At the r²SCANh level, magnesium at the aluminum position in Ga3AlN4 (gallium aluminum nitride) [No. 26] (1 in 4) shows a calculated largest energy gap near the Fermi level of 2.969 eV and a calculated energy gap between occupied and unoccupied states of 0.000 eV. In experiments on Al0.25Ga0.75N (alloy), the optical gap is 4.2 eV (film, nanostructure, 10 K, approximate absorption edge, waveguide layer in GaN quantum dot heterostructure, photoluminescence excitation).
According to DFT (LDA), SiGe [I-4m2] has a calculated largest energy gap near the Fermi level of 0.463 eV and a calculated energy gap between occupied and unoccupied states of 0.463 eV. When Si0.5Ge0.5 (alloy, amorphous) is measured, the optical gap is 1.45 eV (film, hydrogenated a-Si,Ge:H, about 50 at.% Ge, glow discharge, Tauc plot).
According to hybrid DFT (HSE06), hafnium at the titanium position in CoTiO3 (cobalt titanium oxide) [No. 148] (1 in 8) (remark: doubtful) has a calculated largest energy gap near the Fermi level of 3.400 eV. In experiments on undoped CoTiO3 (R-3), the band gap is 2.2 eV.
At the hybrid DFT (HSE06) level, chlorine at the oxygen position (5-fold site) in BaBe3O4 (barium beryllium oxide) [No. 190] (1 in 32) shows a calculated largest energy gap near the Fermi level of 4.187 eV, a calculated energy gap between occupied and unoccupied states of 1.403 eV, a net spin magnetic moment per cell of 1 μ_B and a maximum site-projected spin moment of 0.069 μ_B.
According to HSE06@PBE, sulfur at the fluorine position in rhombohedral F3Ga (4.17% S) (remark: doubtful) has a calculated largest energy gap near the Fermi level of 2.935 eV. In the lab, undoped F3Ga (rhombohedral, R-3c) shows a band gap of 9.6 eV.
At the DFT (LDA) level, a neutral germanium antisite on the sulfur site in a sheet of Ge2SSe (36-atom cell) (remark: doubtful: the moment doesn't fit the electron count, so bands are partly filled on this k-mesh) shows a calculated largest energy gap near the Fermi level of 0.637 eV and a calculated energy gap between occupied and unoccupied states of 0.000 eV.
At the HSE06@PBE level, arsenic at the phosphorus position (site 2 of 2) in Al2PSb [No. 46] (1 in 8) shows a calculated largest energy gap near the Fermi level of 0.912 eV and a calculated energy gap between occupied and unoccupied states of 0.912 eV.
At the DFT (LDA) level, rhombohedral AlLaO3 [No. 167] shows a calculated largest energy gap near the Fermi level of 3.882 eV and a calculated energy gap between occupied and unoccupied states of 3.882 eV. Measurements on AlLaO3 (R-3c) find a band gap of 5.6 eV (single crystal, optical measurement).
At the hybrid DFT (HSE06) level, bismuth at the tin position (site 1 of 3) in C2SiSn [No. 156] (1 in 9) shows a calculated largest energy gap near the Fermi level of 1.329 eV and a calculated energy gap between occupied and unoccupied states of 0.000 eV.
At the DFT (LDA) level, epsilon-In2S3 shows a calculated largest energy gap near the Fermi level of 0.493 eV and a calculated energy gap between occupied and unoccupied states of 0.493 eV. Measurements on In2S3 (beta, tetragonal, I41/amd) find a band gap of 2.0 eV (single crystal, optical absorption).
At the DFT (PBEsol) level, Al4AsP2Sb [No. 25] shows a calculated largest energy gap near the Fermi level of 0.414 eV and a calculated energy gap between occupied and unoccupied states of 0.414 eV.
According to DFT (PBE), Nb substituting for Ti in HfTiO4 [P21] (25% Nb) has a calculated largest energy gap near the Fermi level of 2.717 eV and a calculated energy gap between occupied and unoccupied states of 0.000 eV. In the lab, HfTiO4 (orthorhombic, Pbcn) shows an optical gap of 3.42 eV (film, as deposited, indirect allowed transition, XPS Hf:Ti 0.48:0.52, optical absorption).
At the DFT (LDA) level, Cl substituting for O (4-fold site) in H2FeSO5 [C2/c] (1 in 20) (remark: doubtful) shows a calculated largest energy gap near the Fermi level of 0.580 eV.
At the DFT (PBEsol) level, ScBiO3 (scandium bismuth oxide) [No. 161] shows a calculated largest energy gap near the Fermi level of 3.067 eV and a calculated energy gap between occupied and unoccupied states of 3.067 eV.
At the hybrid DFT (HSE06) level, a neutral nitrogen vacancy (site 8 of 8) in GeN8Si5 [No. 6] (28-atom cell) (remark: doubtful) shows a calculated largest energy gap near the Fermi level of 2.727 eV, a net spin magnetic moment per cell of 0.019 μ_B and a maximum site-projected spin moment of 0.001 μ_B.
According to DFT (PBEsol), GeO8Zr3 [No. 121] has a calculated largest energy gap near the Fermi level of 3.889 eV and a calculated energy gap between occupied and unoccupied states of 3.889 eV.
At the HSE03 level, a neutral germanium vacancy in GeMg2O6Si [No. 146] (40-atom cell) shows a calculated largest energy gap near the Fermi level of 3.557 eV, a calculated energy gap between occupied and unoccupied states of 0.000 eV, a net spin magnetic moment per cell of 4 μ_B and a maximum site-projected spin moment of 0.553 μ_B.
According to DFT (PBE), Ga substituting for Si (site 1 of 2) in alpha-Si3N4 [P31c] (1 in 12) has a calculated largest energy gap near the Fermi level of 4.678 eV and a calculated energy gap between occupied and unoccupied states of 0.000 eV. Experiment gives undoped Si3N4 (P31c) an optical gap of 5.6 eV (powder, diffuse reflectance edge).
According to WC, In substituting for Ti in rutile TiO2 [P42/mnm] (under +1.2% of biaxial strain in the (001) plane, 12.5% In) has a calculated largest energy gap near the Fermi level of 1.960 eV and a calculated energy gap between occupied and unoccupied states of 0.000 eV. Measurements on undoped TiO2 (rutile, P42/mnm) find a band gap of 3.0 eV.
According to HSE06+D3(BJ), Al2MgO6Si [No. 164] has a calculated largest energy gap near the Fermi level of 3.093 eV and a calculated energy gap between occupied and unoccupied states of 3.093 eV.
At the r²SCAN+D3(BJ)-ATM level, a neutral selenium antisite on the silicon site in Se2Si [No. 72] (36-atom cell) shows a calculated largest energy gap near the Fermi level of 1.513 eV and a calculated energy gap between occupied and unoccupied states of 1.513 eV. When undoped Se2Si (phase not stated) is measured, the band gap is 2.4 eV.
According to PBE0, SnSiO4 [Cmmm] has a calculated largest energy gap near the Fermi level of 4.393 eV and a calculated energy gap between occupied and unoccupied states of 4.393 eV.
At the PBE0 level, nitrogen at the oxygen position (next to 1 Si and 1 Ti) in O4SiTi [No. 150] (4.17% N) (remark: doubtful) shows a calculated largest energy gap near the Fermi level of 2.638 eV.
According to HSE06@PBE, S [No. 154] has a calculated largest energy gap near the Fermi level of 3.646 eV and a calculated energy gap between occupied and unoccupied states of 3.646 eV. When S (Fddd) is measured, the band gap is 2.65 eV (direct).